When AsCd6Cs3P5Rb3 [No. 157] is calculated with hybrid DFT (HSE06), the a-axis lattice constant is 7.718 angstrom, the unit-cell edge length c is 11.21 angstrom, the density is 4.476 g/cc, the mean nearest-neighbor separation is 2.968 angstrom, the shortest bond length from Cs to its first coordination sphere is 3.853 angstrom and the longest Cs–neighbour distance in the first coordination sphere is 3.917 angstrom.
We ran DFT (r2SCAN) on Sc2VNiO6 [P21/c] (remark: doubtful: two programs disagree under PBEsol) and found that its largest single-site spin moment (m_max) is 1.621 μ_B.
We ran rVV10 on IAtCl2 [P-1] and found that its cell volume per atom is 34.9 Å^3/atom.
We ran DFT (PBEsol) on YScTe [P4/nmm] and found that its lowest zone-center optical phonon frequency (negative if imaginary) is 84.45 1/cm.
When Ca2Au2AsSb [P3m1] is calculated with MACE-MPA-0 (machine-learned potential), the cell volume per atom is 24.2 Å^3/atom.
We ran DFT (PBEsol) on AgSbSn [No. 156] and found that its cell volume per atom is 24.1 Å^3/atom.
When MgO6Sb2 [No. 113] is calculated with SCAN, the theoretical min. direct gap is 0.674 eV. Experimentally, MgO6Sb2 (P42/mnm) has an optical gap of 4.3 eV (powder, optical).
We ran PBEsol+D3 on Cs3FH2 [No. 164] and found that its theoretical band gap Eg is 2.62 eV.
When TaSn2Pt2Se10 [P-3m1] (+1.6% uniaxial strain along [1-100], other dimensions held) is calculated with HSE06+D3(BJ), the density of states N(E) averaged over approximately EF ± 0.4 eV is 0.158 states/eV per atom, the elastic strain energy is 2.623 meV/atom and the σ_uniaxial (tensile > 0) is 2.399 GPa.
When S2Se3TeW3 [No. 8] (strained +6.75% in shear between [100] and [010]) is calculated with GFN1-xTB (tight binding) (remark: doubtful: it relaxed to a cell whose proportions differ from the given one's by over 8%), the hole effective mass mh* harmonically averaged over directions is 0.546 mₑ, the elastic strain energy is 21.87 meV/atom and the shear stress is 5.745 GPa.
We ran PET-MAD-S 1.6 (machine-learned potential) on Al4NP2Sb [No. 25] and found that its Hill-averaged shear modulus GH is 42.38 GPa, its Young's modulus (Voigt–Reuss–Hill average) is 108.9 GPa, its polycrystalline Poisson's ratio ν (Hill average) is 0.285, its polycrystalline longitudinal sound velocity is 6.525 km s⁻¹, its isotropic aggregate VS is 3.577 km s⁻¹ and its Debye temperature from elastic constants is 443.8 K.
We ran PBEsol+D3 on CaSeF [C2/m] and found that its ΔHf is -2.45 eV atom⁻¹.
When Nb3MnSi2Sn2 [P-6m2] (on the lattice of Nb3TiSi2Sn2) is calculated with hybrid DFT (HSE06), the theoretical band gap Eg is 0.00 eV.
When Sc4PdPt2Ga [R-3m] is calculated with r2SCAN-L, the cell volume per atom is 18.1 Å^3/atom.
When Sc3As2Se [P63/mmc] is calculated with DFT (r2SCAN), the cell volume per atom is 20.7 Å^3/atom.
When Ag2MgOSe3Si [No. 8] is calculated with hybrid DFT (HSE06), the theoretical band gap Eg is 1.00 eV.